Simulation summary

1. Hf1 O4 W1 [Cmmm]: DFT-PBEsol N(E) within ~0.2 eV of E_F 0.699 states/eV per atom
2. Ag1 Na3 S2 [Ibam], +1% biaxial strain parallel to (001), zero out-of-plane strain: DFT-PBEsol mean NN distance 2.568 angstrom, d_min(S–first shell) 2.365 angstrom, distance from sulfur to the furthest atom in its first coordination sphere 2.365 angstrom
3. orthorhombic Ag3Sn: DFT-PBE atomic volume 19.4 Å3/atom; vs measured: volume 18.49 Å³/atom (diffraction)
4. Al1 Ga1 N2 [Pm]: DFT (LDA) atomic volume 10.7 Å3/atom